DFT results

Crystal; Symmetry; Functional; Volume [Å³/atom]; experimental value
Sc2AlN3; Cmc21; GGA-PBEsol; 12.1; -
Hg3ZnCdSeTe4; Cm; PET-OMat-S (machine-learned potential); 33.9; -
LiY3S3TeSe; P-6; MACE-MPA-0 (machine-learned potential); 37.3; -
Ga3Al2As5; Cm; DFT-LDA; 22.3; -
BiClF2; P4/mmm; r²SCAN; 27.6; -
CoPtNiAl3; Amm2; GGA-PBEsol; 12.5; -
zinc blende ScN; -; GGA-PBE; 14.7; ScN (Fm-3m): volume = 10.94 Å³/atom (diffraction)
LiF; Fm-3m; r2SCAN+D4; 7.9; volume = 8.17 Å³/atom (diffraction)
HfGeZr2O8; P-42m; SevenNet-0 (machine-learned potential); 11.1; -
InI; Cmcm; rev-vdW-DF2; 37.0; volume = 37.20 Å³/atom (diffraction)
Zr4SiN3; P2/m; GGA-PBEsol; 13.7; -
In2AlPSb2; Cm; PET-OMAD-S (machine-learned potential); 29.3; -